Simulation summary

formula, space group, system, functional, remark, result, lab value
orthorhombic Mn2CoPb, "Imm2, #44", -, r²SCAN, -, energy of formation 0.21 eV/atom, -
tetragonal Na2CdSiO4, "I-42m, #121", -, r²SCAN, -, net moment 0.00 μB/atom, -
calcite-type scandium orthoborate, -, -, derived from r²SCAN and from diffusion Monte Carlo on cohesion (with LDA's fixed nodes), -, cohesive energy per volume by diffusion Monte Carlo 0.698 eV/Å³, -
monoclinic FeAlTiO5, "C2/m, #12", "double counting: following, bands: pbesol, kelvin: 600", "PBEsol+DMFT at 600 K, paramagnetic", -, gap of the paramagnet by DMFT 1.4 eV; paramagnet's largest lasting local moment along one axis by DMFT 4.68 μB; largest instantaneous local moment along one axis by DMFT 4.71 μB, -
monoclinic SiICl2, "P21/c, #14", -, rev-vdW-DF2, -, density 2.73 g/cm³; energy above competing phases 35 meV/atom, -
rhombohedral V7W, "R-3m, #166", -, r²SCAN, the magnetic order is undecided, net moment 0.00 μB/atom, -
orthorhombic Ta3NiB3(041) surface, "Cmcm, #63", spin-paired calculation, r²SCAN, -, surface energy 3.54 J/m2, -
tetragonal CuHgSe2, "I-42d, #122", -, r²SCAN, -, density 7.22 g/cm³; energy above competing phases 34 meV/atom; cohesive energy 2.55 eV/atom; states at Fermi level 0.69 per eV per atom, -
orthorhombic Ti3GeO8, "C222, #21", -, r²SCAN+U, -, volume 11.2 Å³/atom, -
CsCu3O2, P-3m1, -, r²SCAN, -, volume 21.0 Å³/atom, volume = 21.65 Å³/atom (diffraction)
triclinic Ba3(PSe4)(PO4), "P-1, #2", -, r²SCAN, -, energy of formation -2.23 eV/atom, -
orthorhombic MnFeB3, "Cmcm, #63", -, "r²SCAN+DMFT at 600 K with a fixed double counting, paramagnetic", -, paramagnet's gap by DMFT 0.0 eV; instantaneous local moment by DMFT 2.22 μB, -